Calculated properties

r²SCAN+rVV10 gives monoclinic ZrNb₄CrC₆ (zirconium niobium chromium carbide) (P2/m) (remark: not the ground state) a DOS within ~0.4 eV of EF of 0.317 states/eV per atom, a spin polarisation of the electronic states near the Fermi level of 12.19 % and a largest local magnetic moment (spin contribution) of 2.424 μ_B.

HSE06 hybrid DFT predicts that the (001) face of tetragonal Cr-Cu compound CrCu₈ (I4/mmm) (5.4 Å film) has a calculated band-gap energy of 0.00 eV.

PBEsol+D3 predicts that Bi substituting for Ag in chalcopyrite AgInSe2 (I-42d) (1 in 8) has a calculated width of the largest electronic gap close to EF of 0.259 eV and a calculated HOMO-LUMO gap of 0.000 eV. In the lab, undoped AgInSe2 (I-42d) shows a band gap of 1.24 eV (single crystal, 80 K, optical absorption edge).

r2SCAN meta-GGA predicts that the (100) face of triclinic Sc-Hf-Zr compound Sc₈Hf₂Zr (P1̄) (15.8 Å film) has an average nearest-neighbour interatomic distance of 3.101 Å, a slab thickness d between the centres of the outermost atoms of 14.94 Å and a shortest interatomic distance of 2.991 Å.

DFT (PBEsol) gives tetragonal BeAg₂SnS₄ (beryllium silver tin sulfide) (I4̄) a formation energy of -0.46 eV per atom.

SevenNet-l3i5 (machine-learned potential) gives a neutral Ta vacancy in trigonal C₄Nb₂SiTa (P3m1) (32-atom cell, from the pure elements) an E_form of 4.12 eV.

r2SCAN meta-GGA predicts that the (010) surface of IrPdSi2 (Pmc21) (12.1 Å film) has a DOS within ~0.2 eV of EF of 0.206 states/eV per atom.

OFR2 gives a Mn atom occupying a Cu lattice site in stannite-type Cu₂HgSnTe₄ (1 in 8) (remark: doubtful: it includes the strain energy of another functional's geometry) a substitutional energy of 0.03 eV.